{"compound": "SnPtS2Se2", "space_group": "P-6m2", "method": "DFT (LDA)", "remark": "without LO-TO splitting", "highest zone-center phonon frequency [cm⁻¹]": 289}
{"compound": "L11 PtPd", "space_group": "R-3m", "method": "PET-OMAD-S (machine-learned potential)", "shear modulus (Hill average) [GPa]": 52.74, "Young's modulus (Hill average) [GPa]": 147.4, "elastic constant C11 [GPa]": 337.4, "elastic constant C12 [GPa]": 198.6, "elastic constant C13 [GPa]": 185.6, "elastic constant C33 [GPa]": 336.4}
{"compound": "HfPdTe4", "space_group": "P-3m1", "method": "DFT-r2SCAN", "formation energy [eV per atom]": -0.6}
{"compound": "Hf2PtS6", "space_group": "P-3m1", "method": "MACE-MPA-0+D3(BJ) (machine-learned potential)", "bulk modulus [GPa]": 43}
{"compound": "Li7TaO6", "space_group": "R3", "method": "DFT-PBEsol", "static dielectric constant": 13}
{"compound": "BaCoNiAs2", "space_group": "I-4m2", "method": "SevenNet-0 (machine-learned potential)", "bulk modulus [GPa]": 69}
{"compound": "MgHgZn2Se4", "space_group": "I-42m", "method": "DFT-r2SCAN", "lowest optical phonon at the zone centre (negative if imaginary) [cm⁻¹]": 42.27, "mean lattice thermal conductivity at 300 K [W/(m K)]": 2.776, "lattice thermal conductivity across the c axis at 300 K [W/(m K)]": 2.957, "lattice thermal conductivity along the c axis at 300 K [W/(m K)]": 2.414, "mean lattice thermal conductivity at 300 K with a single isotope of each element [W/(m K)]": 2.830}
{"compound": "fluorite-type SrCl2", "space_group": "Fm-3m", "system": "-2.4% biaxial strain in the (111) plane", "experiment": "unstrained SrCl2 (Fm-3m): thermal conductivity = 2.2074 W/(m K) (ceramic, 299.01 K, 99% dense, hot pressed with 3 vol% TiO2, corrected for radiation and TiO2, radial heat flow), thermal conductivity = 2.3 W/(m K) (300 K), thermal conductivity = 2.2074 W/(m K) (ceramic, 299.01 K, hot pressed with 3 vol% TiO2, corrected for TiO2 and radiation, radial heat flow)", "method": "PET-OMat-S+D3(BJ) (machine-learned potential)", "mean lattice thermal conductivity at 300 K [W/(m K)]": 2.770, "lattice thermal conductivity across the c axis at 300 K [W/(m K)]": 2.832, "lattice thermal conductivity along the c axis at 300 K [W/(m K)]": 2.645, "mean lattice thermal conductivity at 300 K with a single isotope of each element [W/(m K)]": 2.787}
{"compound": "RbCdPBr3Cl3", "space_group": "P1", "method": "rev-vdW-DF2", "remark": "doubtful: it includes the strain energy of another functional's geometry", "formation energy [eV per atom]": -1.1}
{"compound": "ScInZr2C4", "space_group": "Cmmm", "system": "on the lattice of ScInZr2N4", "method": "DFT-r2SCAN", "density of states within about 0.2 eV of the Fermi level [states/eV per atom]": 0.508}
{"compound": "Pb2Sn2Se2TeS", "space_group": "Cm", "method": "DFT (LDA)", "calculated band gap [eV]": 0.1}
{"compound": "InGaAl2N4", "space_group": "C2/m", "method": "PBE0", "volume [Å³ per atom]": 10}